{"compound": "Y₂O₂(O₂)", "space_group": "C2/m", "system": "pH: 7", "method": "a Pourbaix diagram (r²SCAN, with tabulated energies of ions and oxides)", "driving force to decompose in water at pH 7 and 1.23 V [eV per atom]": 0.18, "share of its atoms other than O and H that dissolve or leave as gas at pH 7 and 1.23 V [%]": 100, "volume of the solids with oxygen that it turns into at pH 7 and 1.23 V, over its own": 0.0}
{"compound": "GaNb₃N₄", "space_group": "Pm3̄m", "system": "pH: 7", "method": "a Pourbaix diagram (r²SCAN, with tabulated energies of ions and oxides)", "driving force to decompose in water at pH 7 and 1.23 V [eV per atom]": 4.06, "share of its atoms other than O and H that dissolve or leave as gas at pH 7 and 1.23 V [%]": 50, "volume of the solids with oxygen that it turns into at pH 7 and 1.23 V, over its own": 1.9}